Calculated properties

When Au2ZnAl2 (space group Pmmn) is calculated with PET-MAD-S 1.6 (machine-learned potential), the E_form is -0.3 eV per atom.
We ran HSEsol on RuPt(110) (space group P4/nmm) (t_film = 3.8 Å) and found that its DOS within ~0.2 eV of EF is 0.775 states/eV per atom.
When a neutral Ti-on-Zr antisite defect in TiZrCN (space group R3m) (relative to the pure elements, supercell of 28 atoms) is calculated with TPSS (remark: doubtful: it includes the strain energy of another functional's geometry), the formation energy E_f is 0.2 eV.
When a film, in (10-10) orientation, of BaGa5 (thickness t ≈ 8 Å) is calculated with DFT-PBEsol, the work function φ is 4.0 eV.
When alpha-sodium metavanadate(001) (t_film = 11.1 Å) is calculated with DFT-r2SCAN, the calculated band gap is 3.4 eV. In experiments on bulk NaVO3 (C2/c), the band gap is 3.1 eV (powder, 295 K, diffuse reflectance).
We ran DFT-r2SCAN on the (110) surface of Ta8Ir (space group I4/mmm) (13.7 Å film) and found that its average nearest-neighbor distance is 2.777 Å, its slab thickness between the outermost nuclei is 11.34 Å and its closest atom–atom distance is 2.703 Å.
We ran DFT-HSE06 on ErPdAsP (space group P4/nmm) and found that its calculated band gap is 0.0 eV.
When a freestanding sheet of HfSn4S9Se is calculated with DFT-HSE06, the calculated widest gap in the density of states around EF is 1.442 eV and the calculated HOMO-LUMO energy gap ΔEHL is 1.442 eV.